Simulation summary

Formula; Space group; System; Theory; Remark; Result; experiment
RuNiSi4; R-3m, rhombohedral; -; DFT (PBEsol); -; average volume per atom 13.9 Å³ per atom; -
MnFeNi6; P4/mmm, tetragonal; (110)-plane biaxial strain: -2.4%; DFT (PBE); -; net magnetization 1.25 μB/atom; -
MoS; P63/mmc; -; MACE-MPA-0 (machine-learned potential); -; formation energy per atom -0.13 eV per atom; -
NaTaSe3; R3c, rhombohedral; -; DFT (PBEsol); -; average volume per atom 23.8 Å³ per atom; -
BaSb2; Pa-3, cubic; -; PET-OMat-S (machine-learned potential); -; average volume per atom 47.6 Å³ per atom; BaSb2 (P21/m): volume = 34.73 Å³/atom (293 K, diffraction)
Tl2Ge2Br3I3; Pmmm, orthorhombic; pressure: 1.5 GPa; DFT (PBEsol); -; calculated Eg 0.00 eV; -
HfSSe; -; sheet; HSE06@PBE; -; valence band maximum below the vacuum level 6.17 eV; -
Fe2O3; R-3c; +3% biaxial strain in the (0001) plane; MACE-MPA-0 (machine-learned potential); -; average volume per atom 11.2 Å³ per atom; unstrained Fe2O3 (C2/c): volume = 10.07 Å³/atom (293 K, diffraction)
W2CoAl5; P4/mmm, tetragonal; +0.5% strain applied along the [100] axis; DFT (PBEsol); -; net magnetization 0.20 μB/atom; -
CdHgSeTe; P3m1; -; Stillinger-Weber (force field); -; bulk modulus B0 47 GPa; -
ordered Sc0.5In0.5N; Pmn21, orthorhombic; +0.8% strain applied along the [001] axis; r2SCAN meta-GGA; -; calculated minimum vertical band gap 1.900 eV; -
Sc2InGaO6; Cm, monoclinic; -; SevenNet-0+D3(BJ) (machine-learned potential); -; lowest zone-center optical phonon frequency (negative if imaginary) 23.36 1/cm; -
WVN2; P63/mmc; +3.6% uniaxial strain along [11-20]; MACE-MPA-0 (machine-learned potential); -; "strain energy 15.52 meV per atom; uniaxial stress σ (positive in tension) 14.07 GPa"; -
PbSi3C2Ge2; P3m1; at 4 GPa; DFT-LDA; doubtful: the k-mesh, or the interpolation on it, may be too coarse; density of states N(E) averaged over approximately EF ± 0.2 eV 0.174 states/eV per atom; -
CdZn3Se2Te2; Pm, monoclinic; (001)-plane biaxial strain: -1.2%; DFT (PBEsol); doubtful; direction-averaged hole mass mh (harmonic mean) 0.465 m_0; -
HfSi3C2Ge2; P3m1, trigonal; -; DFT (PBEsol); -; formation energy per atom 0.06 eV per atom; -
1T-PtTe2; -; -; rev-vdW-DF2; -; "volumetric mass density 9.933 g cm⁻³; average nearest-neighbor distance 2.721 angstrom; lattice parameter along the a axis 4.071 angstrom; lattice constant c 5.244 angstrom; mean Pt-site bond distance (CN = 6) 2.721 angstrom"; density = 10.16 g/cm³ (moncheite), a = 4.026, c = 5.221 Å (Cd(OH)2 type, 293 K, X-ray powder diffraction)
TaNbSb2; Imm2; -; DFT (PBEsol); -; average volume per atom 20.9 Å³ per atom; -
Cs2AgYCl6; Fm-3m, cubic; cell parameters taken from Cs2NaYCl6; DFT-LDA; -; calculated Eg 3.48 eV; -
HfZrV2Si4; Pmmm, orthorhombic; cell parameters taken from HfZrTi2Si4; DFT (PBEsol); -; calculated Eg 0.00 eV; -
MgTe; Fm-3m, cubic; -; r2SCAN meta-GGA; -; average volume per atom 26.3 Å³ per atom; MgTe (P63mc): volume = 32.42 Å³/atom (diffraction)
TaS2; -; nanosheet; r2SCAN meta-GGA; -; WF 6.07 eV; -
ZrReS2Te2; P-6m2; -; PBE+D3(BJ); -; "density of states N(E) averaged over approximately EF ± 0.2 eV 0.797 states/eV per atom; spin polarization near EF 10.92 %; maximum local spin moment 0.308 μ_B"; -
Co3NiSi8; C2/m, monoclinic; -; DFT (PBE); -; average volume per atom 13.0 Å³ per atom; -